| Compound | Space group | System | Theory | Remark | Result | experimental value |
|---|---|---|---|---|---|---|
| cubic TmPt₃ | Pm3̄m, No. 221 | - | rVV10 | - | unit cell dimension a 4.135 Å | a = 4.042 Å (ordered Cu3Au type) |
| vacancy-ordered double perovskite Rb₂TeBr₆ | Fm3̄m, No. 225 | - | hybrid DFT (HSE06) | - | theoretical minimum direct band gap 2.92 eV | - |
| tetragonal Cs₂PdSe₈ | I4₁/acd, No. 142 | - | rVV10 | - | cell volume per atom 33.6 Å^3/atom | - |
| cubic BaSnO₃ | - | r²SCAN-relaxed geometry | an optimally tuned hybrid with spin-orbit coupling | - | theoretical minimum direct band gap 3.50 eV | smallest direct gap 3.1 eV (cubic perovskite, single crystal, optical transmission) |
| PdCrO2 | R-3m | - | PBE+D3 | - | K0 176 GPa | - |
| Cr2SiO4 | Fddd | - | PBE+D3 | D3 may have made this false | cell volume per atom 10.8 Å^3/atom | volume 10.89 Å³/atom (diffraction) |
| orthorhombic FeSi₂ | Cmce, No. 64 | - | revPBE | - | enthalpy of formation -0.40 eV atom⁻¹ | formation enthalpy -19.4 kcal/mol (β-lebeauite, 298 K) |
| triclinic TlInP₂Se₆ | P1̄, No. 2 | - | BEEF-vdW | - | cell volume per atom 30.5 Å^3/atom | volume 26.06 Å³/atom (175 K, diffraction) |
| Na2CdGe2S6 | Cc | on the r2SCAN structure | G0W0 from r2SCAN | - | theoretical minimum direct band gap 4.07 eV | - |
| chalcopyrite CuAlS₂ | - | - | DFT (PBEsol) | - | K0 91 GPa | bulk modulus 94 GPa (chalcopyrite) |
| PtHg | P4/mmm | - | MS2 | - | cell volume per atom 17.1 Å^3/atom | volume 16.88 Å³/atom (diffraction) |
| corundum-type V₂O₃ | R3̄c, No. 167 | - | HSEsol | - | polycrystalline shear modulus G 101 GPa; polycrystalline Young's modulus E 266 GPa; orientation-averaged Poisson's ratio 0.315; elastic stiffness constant C11 366 GPa; elastic stiffness constant C12 162 GPa; elastic stiffness constant C13 183 GPa | shear modulus 81.2 GPa (α-Al2O3 type (trigonal), single crystal, 298 K, Hill average, ultrasonic pulse), Poisson's ratio 0.294 (α-Al2O3 type (trigonal), single crystal, 298 K, Hill average, ultrasonic pulse), C11 256 GPa (high-temperature metallic phase, 273 K), C12 71.5 GPa (high-temperature metallic phase, 298 K), C13 148 GPa (trigonal, single crystal, 293 K, ultrasonic) |
| BaLa2In2Se7 | Pbam | - | hybrid DFT (HSE06) | - | enthalpy of formation -1.65 eV atom⁻¹ | - |
| orthorhombic LaNi₁₂B₆ | Cmc2₁, No. 36 | - | hybrid DFT (HSE06) | - | cell volume per atom 10.1 Å^3/atom | volume 10.37 Å³/atom (diffraction) |
| rhombohedral Cr₂O₃ | R3̄c, No. 167 | - | optB88-vdW | - | unit cell dimension a 4.927 Å; c-axis lattice parameter 13.771 Å | a = 4.958, c = 13.59 Å (298 K, diffraction) |
| PbFCl-type BaClF | - | - | revPBE | - | P-wave velocity 3.62 km/s; shear-wave speed 1.91 km/s; Debye temperature TD 217 K | - |
| Hg3AsS4Cl | P63mc | - | SCAN | - | cell volume per atom 24.8 Å^3/atom | - |
| cubic CdS | F4̄3m, No. 216 | - | HSE06+D3 | - | theoretical bandgap 2.20 eV | band gap 2.4 eV (sphalerite) |
| orthorhombic CsPbBr3 | Pnma | - | r2SCAN+D3 | - | static dielectric constant 18.4 | static permittivity 20.5 (MHz dielectric measurement) |
| tetragonal BaMn₂Sb₂ | I4/mmm, No. 139 | - | B3LYP | in its own antiferromagnetic order | net magnetization 0.00 Bohr magnetons per atom | - |
| hexagonal Sc3In | P63/mmc | - | DFT (PBEsol) | - | cell volume per atom 22.3 Å^3/atom | volume 23.13 Å³/atom (diffraction) |
| sylvite (KCl) | - | based on the r²SCAN-rVV10 crystal structure | DFT (PBEsol) | on the structure from r²SCAN+rVV10, of the electrons alone, at long wavelengths | refractive index 1.55; optical anisotropy Δn 0.000 | refractive index 1.4904 (at 589 nm) |
| ceria (CeO₂) | Fm3̄m, No. 225 | - | B3LYP | - | theoretical minimum direct band gap 3.85 eV | smallest direct gap 3.27 eV (cubic fluorite, powder, UV-vis absorption) |
| delafossite CuFeO₂ | - | - | r2SCAN+D4 | - | cell volume per atom 11.2 Å^3/atom | volume 11.41 Å³/atom (diffraction) |